Calculated properties

Calculations on CoAgTe4 [P2/m] with DFT (LDA) yield a density of states within about 0.2 eV of the Fermi level of 0.483 states/eV per atom.
With DFT-HSE06, we obtain for LaCu2Ga3 [P6/mmm] (+0.8% biaxial strain in the (10-10) plane) a density of states within about 0.2 eV of the Fermi level of 0.243 states/eV per atom, an energy relative to the unstrained cell of 1.003 meV/atom and a mean in-plane stress, positive in tension of 1.281 GPa.
With DFT-HSE06, we obtain for ZrAgGa₂ [P4/mmm] (at 3 gigapascals) a theoretical band gap of 0.0 eV.
With WC, we obtain for Au₂Si [Fm3̄m] a density of states within about 0.2 eV of the Fermi level of 0.359 states/eV per atom and a mean Fermi velocity of 11.69 10⁵ m/s.
Calculations on FeCoB [Ima2] with MACE-MPA-0 (machine-learned potential) yield a shear modulus (Hill average) of 150.3 GPa, a Young's modulus (Hill average) of 373.0 GPa, a highest zone-centre vibration of the computed cell of 509.6 cm⁻¹, an energy of mixing from Fe2B and Co2B in the I4/mcm structure of -25.49 meV/atom, a Poisson's ratio (Hill average) of 0.240 and a longitudinal speed of sound in a polycrystal of 7.459 km/s.
Calculations on V₃MoSe₂Te₆ [P3m1] with rVV10 yield a largest spin moment on one atom of 1.181 μB.
Calculations on Sn₃ZnSe₄ [Amm2] with DFT-r2SCAN yield a theoretical band gap of 0.0 eV.
Calculations on BaTiP₂S₈ [P3̄] (+3% (0001) biaxial strain) with DFT-PBEsol yield a lowest optical phonon at the zone centre (negative if imaginary) of 47.84 cm⁻¹.
With DFT-PBEsol, we obtain for La₂NbAsO₈ [I4̄m2] (+1% (100) biaxial strain) (remark: without LO-TO splitting) a highest zone-center phonon of 863 cm⁻¹.
Calculations on germanium difluoride [P2₁2₁2₁] with rVV10 yield a lattice constant b of 5.229 Å and a density of 3.909 g/cm³. Experimentally, GeF2 (P212121) has a = 4.682, b = 5.158, c = 8.312 Å (diffraction, on the paper's own axes) and a density of 3.64 g/cm³ (orthorhombic, 298 K).
With AM05, we obtain for MgHgS₂ [I4₁/amd] a theoretical band gap of 0.0 eV.
With DFT-r2SCAN, we obtain for CdHgZnSe₃ [Cc] a volume of 27 Å³ per atom.